DFT-PBEsol gives CaO2Zn (space group I41/amd) (remark: doubtful) a hole eff. mass (directional harmonic avg.) of 1.155 m_0. PET-OMAD-S (machine-learned potential) predicts that wurtzite OZn (at p = 8 GPa) has a Voigt–Reuss–Hill shear modulus of 31.94 GPa, a polycrystalline Young's modulus (Hill) of 90.45 GPa, an elastic tensor component C11 of 225.1 GPa, an elastic tensor component C12 of 165.7 GPa, an elastic tensor component C13 of 147.7 GPa and an elastic tensor component C33 of 245.8 GPa. When OZn (P63mc) at ambient pressure is measured, the shear modulus is 44.3 GPa, the C11 is 209.7 GPa (single crystal) and the C33 is 210.6 GPa (single crystal). When OZn (wurtzite, P63mc) at ambient pressure is measured, the Young's modulus is 124 GPa and the C12 is 121 GPa. When OZn (zincite, P63mc) at ambient pressure is measured, the C13 is 104 GPa (single crystal, 298 K). DFT-PBEsol predicts that hcp Lu (biaxially strained by +3% in the (0001) plane, cell otherwise fixed) has an electron-phonon resistivity at 300 K of 38.5 uOhm cm. Experimentally, unstrained Lu (P63/mmc) has a resistivity of 58.8 μΩ cm (298 K). PET-OMat-S (machine-learned potential) predicts that Mo (space group Im-3m) has a volume of 15.8 Å3/atom. Experiment gives it a volume of 15.58 Å³/atom (diffraction). DFT-PBE predicts that delta′-NNb (space group P63/mmc) (biaxial ε∥ = +2.4%, (0001) plane) has a density of states within about 0.2 eV of the Fermi energy of 0.237 states/eV per atom and a Fermi-surface average of vF of 4.908 10⁵ m/s. DFT-PBEsol gives Al4P3Sb (space group R3m) a Debye temperature derived from elastic moduli of 416.2 K. GW (G₀W₀@PBE) gives zinc-blende BP a calculated band gap Eg of 1.97 eV. In the lab, it shows a band gap of 2.0 eV (zinc blende). DFT (r2SCAN) predicts that B2 AlCo (biaxial ε∥ = -1.6%, (001) plane) has an in-plane ρλ product of 22.31 10⁻¹⁶ Ω m², a ρ0λ along c of 15.02 10⁻¹⁶ Ω m², an E_strain of 7.007 meV atom⁻¹ and a mean in-plane normal stress in the tension-positive convention of -5.939 GPa. PET-OMAD-S (machine-learned potential) gives Cl3IK4 (space group Pm-3m) an incompressibility of 16 GPa. MACE-MPA-0 (machine-learned potential) gives AgAlS2 (space group P3m1) (under uniaxial strain of +1.5% in the [0001] direction) an E_strain of 1.697 meV atom⁻¹ and a σ_uniaxial (tensile > 0) of 1.920 GPa. PET-MAD-S 1.6 (machine-learned potential) predicts that SrMg2Bi2 (space group P-3m1) has a mean phonon thermal conductivity κph at a temperature of 300 K of 4.168 W/mK, a 300 K lattice thermal conductivity (LTC) transverse to the c axis of 4.203 W/mK, a κL,c(300 K) of 4.100 W/mK and an isotropic average of the lattice thermal conductivity tensor at room temperature in the absence of isotopic disorder of 4.200 W/mK. GW (G₀W₀@PBEsol) predicts that 3C-SiC (space group F-43m) (+2% biaxial strain in the (110) plane) has a calculated lowest direct band-gap energy E_dir of 5.280 eV. As measured, unstrained SiC (cubic, F-43m) has a smallest direct gap of 6.0 eV (300 K).